compound, space group, system, functional, calculated electronic band gap [eV], expt.
ordered ZnSe0.5Te0.5, "P3m1, #156", "(11-20) face, 8.4 Å film", PBE, 1.8, "bulk ZnSe0.5Te0.5 (alloy, F-43m): band gap = 2.12 eV"
HfS4Sn, "Imma, #74", "(110) face, 5.1 Å film", PBEsol, 1.1, -
AlSb, "Cmcm, #63", "(100) face, 5.5 Å film", PBE+D4+SOC, 0.0, "bulk AlSb (cubic, F-43m): band gap = 1.62 eV (298 K)"
monoclinic InSe, "C2/m, #12", "free-standing 2D crystal, 1 layer", HSE06@PBE, 2.4, "InSe (rhombohedral gamma, R3m): band gap = 1.34 eV (few layers, 12 nm, photoluminescence)"